* C3Si (P3m1): PBE+D3 formation energy 0.40 eV per atom
* GaAl3O6 (Cm), (001) plane strained biaxially by +0.75%: PBEsol lattice constant a 12.04 Å, lattice constant b 2.983 Å, lattice constant c 5.660 Å, density 4.150 g/cm³, mean distance to the nearest neighbour 1.804 Å, shortest distance from O to its first shell of neighbours 1.764 Å
* Tl4AsF (R-3m): PBE+D3(BJ) volume 27.0 Å³ per atom
* ZrFeAs (Pnma): PBE magnetic moment 0.00 μB per atom
* WMoCo6 (P-6m2), uniaxial [0001] strain of -2%: PBE magnetic moment 0.22 μB per atom
* GeSb2Te4 (I-4m2): PBEsol (remark: doubtful: it includes the strain energy of another functional's geometry) energy relative to the R-3m structure 5.43 meV/atom
* ErNi2Si2 (I4/mmm), -1.5% biaxial strain in the (100) plane: PBEsol volume 14.2 Å³ per atom; vs experiment: unstrained ErNi2Si2 (I4/mmm): volume = 14.84 Å³/atom (295 K, diffraction)
* MnAu2 (I4/mmm): revPBE magnetic moment 1.38 μB per atom; vs experiment: saturation moment per atom = 1.16 μB (tetragonal, in a saturating field, field-induced ferromagnetic state, extrapolated to infinite field and 0 K, magnetization)
* InGaO3 (R3c): PBE formation energy -1.60 eV per atom
* ZrWO5 (I4mm): PBEsol volume 19.5 Å³ per atom
* TaW (I41/amd): PBE density of states within about 0.4 eV of the Fermi level 0.739 states/eV per atom, energy relative to the Cmmm order 0.952 meV/atom
* PdSeS (Pca21): PBEsol (remark: doubtful) lattice constant b 7.408 Å